Experimentally, CuSO4 (Pnma) has an ordered moment of 1 μB (for Cu, roughly, by neutron diffraction). Within DFT (r2SCAN), CuSO4 (space group P4/n, tetragonal) is found to have a largest site-resolved magnetic moment of 0.70 Bohr magnetons, a saturation magnetization of 0.00 T and an energy of the lowest non-ferromagnetic order relative to the ferromagnetic state of -9 meV per magnetic atom.
BaTi3Pb5 intermetallic (space group P6/mmm, hexagonal) (spin polarisation off) was studied in DFT (r2SCAN), where its cell volume per atom equals 26.3 A^3/atom.
Within DFT (PBE), TaSe2 (tantalum selenide) (space group C2/m, monoclinic) is found to have a total magnetic moment per atom of 0.00 μB/atom.
Rb6Te2O9 (space group C2/c, monoclinic) was studied in DFT (r2SCAN), where its ρ_calc equals 4.28 g cm⁻³, its decomposition energy ΔE_d (compound minus competing phases) equals -17 meV atom⁻¹ and its E_coh per atom equals 3.59 eV atom⁻¹.
Within DFT (r2SCAN), KFeF3 (potassium iron fluoride) (space group Pm-3m, cubic) is found to have an E_form of -2.68 eV atom⁻¹.
LuOCl (space group R-3m, rhombohedral) was studied in r2SCAN+rVV10, where its cell volume per atom equals 18.1 A^3/atom.
Within DFT (r2SCAN), Na2BeSnS4 (sodium beryllium tin sulfide) (space group I-4, tetragonal) is found to have a total magnetic moment per atom of 0.00 μB/atom.
CdScRe3N6 (cadmium scandium rhenium nitride) (space group R3, rhombohedral) was studied in DFT (PBE), where its E_form equals -0.15 eV atom⁻¹.